Calculated properties

Formula	Symmetry	System	Method	Calculated band gap [eV]	expt.
ZnPb3O4	Pmm2	-	LDA	1.75	-
rhombohedral Mg4Se5Zn	R3m	pressure: 1.5 GPa	HISS	3.58	-
cubic F3Ge	Fm-3m	-	DD-RSH-CAM	7.75	-
tetragonal CoRh3Sn8	P422	-	HSE06	0.00	-
monoclinic palladium diphosphide (PdP2)	C2/c	at the lattice parameters of PdAs2	HSE06	1.01	unstrained PdP2 (C2/c): band gap 0.65 eV
monoclinic C3Cd2N6Zn	C2/m	-	HSE06	3.54	-
orthorhombic HfS4Sr2	Pbam	uniaxially strained by -1% along [010]	GGA-PBEsol	1.26	-
Sc2ZrAlC	P4/mmm	-	GGA-PBEsol	0.00	-
orthorhombic MgPb4S2Se3	Immm	-	GGA-PBEsol	0.20	-
orthorhombic Co2MnPb3	Cmmm	at the lattice parameters of MnCo2Sn3	PBEsol+DMFT	0.00	-
Ba2BiTaO6	R-3	-	HSE06	3.61	Ba2BiTaO6 (R-3): band gap 3.2 eV (film, 40 nm, optical absorption)
tetragonal Au2Bi2O2SSe	P4mm	-	LDA	0.00	-
monoclinic S7Sb8Te5	Pm	-	r²SCAN+D3(BJ)	0.69	-
rhombohedral Br6SrTh	R-3	at the lattice parameters of SrThCl6	SG4	4.18	-
ZnSiAs2	R3m	at 6 GPa	SCAN	0.00	ZnSiAs2 (I-42d) at ambient pressure: band gap 1.74 eV
delafossite AgAlO2	R-3m	-	GGA-PBEsol	1.48	optical gap 3.6 eV (powder, diffuse reflectance)